DFT results

WGe₂ (tungsten digermanide) [I4/mmm] by DFT (LDA) => electronic density of states near the Fermi level (within about 0.2 eV) 0.315 states/eV per atom, Fermi velocity averaged over the Fermi surface 4.612 10⁵ m/s
spinel iron chromium sulfide [Fd3̄m] by DFT (r2SCAN) => electronic density of states near the Fermi level (within about 0.4 eV) 0.375 states/eV per atom, spin polarization near the Fermi level 99.29 %, maximum site-projected spin moment 3.258 Bohr magnetons; vs experiment: ordered moment = 4.2 μB (powder, for Fe, neutron diffraction)
W₅MoN₆ [P6̄m2] by DFT (LDA) => volume per atom 10 Å^3/atom
LiBiHf₂O₆ [I4̄2m] by DFT-PBEsol => volume per atom 13 Å^3/atom
WSSe [P6̄m2], (0001) in-plane biaxial strain of +1.5% by PBE+D3(BJ) => unit-cell parameter a 3.261 angstrom, cell length c 24.79 angstrom, crystallographic density Dx 8.579 g/cm³, mean NN distance 2.471 angstrom, min. W–1NN distance 2.423 angstrom, longest W bond length in the first coordination shell 2.538 angstrom
Mo₃Si₅C₈ [P3m1], (101̄0) in-plane biaxial strain of +1% by PW91 => electronic density of states near the Fermi level (within about 0.4 eV) 0.403 states/eV per atom
Sn₆SSe₃Te₂ [C2/m] by DFT (r2SCAN) => volume per atom 28 Å^3/atom
LuCoGe [Pnma] by DFT-PBE => unit-cell parameter a 6.731 angstrom, lattice constant b 4.175 angstrom, cell length c 7.117 angstrom
GaSbPAs [R3m], fixed GaAlPAs cell by PBEsol+D3(BJ) => theoretical band-gap energy 0.0 eV
GaAl₂As₃ [P3m1], (0001) in-plane biaxial strain of +0.5% by DFT-PBEsol => total energy per atom referenced to zero strain 0.559 meV atom⁻¹, average in-plane stress (σxx + σyy)/2 (tensile > 0) 0.783 GPa
Cd₃Zn₃C₂Te₂ [Cmm2] by DFT-PBE => volume per atom 21 Å^3/atom
WMo₂ReS₈ [P3m1], under biaxial strain of +1% in the (0001) plane, other dimensions fixed by DFT-PBE => electronic density of states near the Fermi level (within about 0.4 eV) 0.259 states/eV per atom, spin polarization near the Fermi level 17.99 %, maximum site-projected spin moment 0.386 Bohr magnetons
ZrGeO₄ (zirconium germanate) [Pmn2₁], (100) in-plane biaxial strain of +3% by DFT-PBE => theoretical band-gap energy 1.5 eV
CeSi (cerium monosilicide) [Pnma] by DFT-PBE => net magnetization 0.4 μ_B/atom; vs experiment: saturation moment per atom = 0.875 μB (orthorhombic FeB-type, single crystal)
PbSeO₃ (lead selenite), freestanding sheet, isotropic in-plane strain of +3% by PBE0@PBE => electron affinity 1.7 eV
SnSi₄C₅ [P3m1] by GFN1-xTB (tight binding) => electron band mass 0.66 m_e
Bi₂SbAsSe₃Te₃, freestanding sheet, isotropic in-plane strain of +1% by DFT-PBEsol => mean NN distance 2.823 angstrom, height difference Δz between the highest and lowest atoms 7.230 angstrom, min. Bi–1NN distance 2.836 angstrom, longest Bi bond length in the first coordination shell 3.241 angstrom
LiNbSO [Pmm2], under uniaxial strain of -1.6% in the [100] direction by MACE-MPA-0 (machine-learned potential) => total energy per atom referenced to zero strain 1.587 meV atom⁻¹, uniaxial stress σ (positive in tension) -1.997 GPa
PtSe₂ (platinum diselenide), freestanding sheet, fixed PtS₂ cell by DFT-PBE => ionisation energy 5.3 eV
Pb2ZrSnO6 [P4mm] by PET-MAD-S 1.6 (machine-learned potential) => volume per atom 14 Å^3/atom
B1 zinc oxide, (001) in-plane biaxial strain of -0.5% by r²SCAN+D3(BJ)-ATM => total energy per atom referenced to zero strain 0.375 meV atom⁻¹, average in-plane stress (σxx + σyy)/2 (tensile > 0) -1.253 GPa
Hf₃Nb₂N₅ [R3̄m], under uniaxial strain of -1% in the [11̄00] direction by DFT (r2SCAN) => cell length c 39.00 angstrom, crystallographic density Dx 11.80 g/cm³, mean NN distance 2.220 angstrom, min. Nb–1NN distance 2.224 angstrom, longest Nb bond length in the first coordination shell 2.235 angstrom, mean strain normal to the load axis 0.294 %
SnGeSeTe [R3m] by r²SCAN+rVV10+SOC (remark: doubtful: it includes the strain energy of another functional's geometry) => formation energy from the elements -0.2 eV/atom
Ga4Te2SeS, sheet, -2.4% biaxial strain in its plane by SCAN (remark: doubtful) => electron affinity 3.5 eV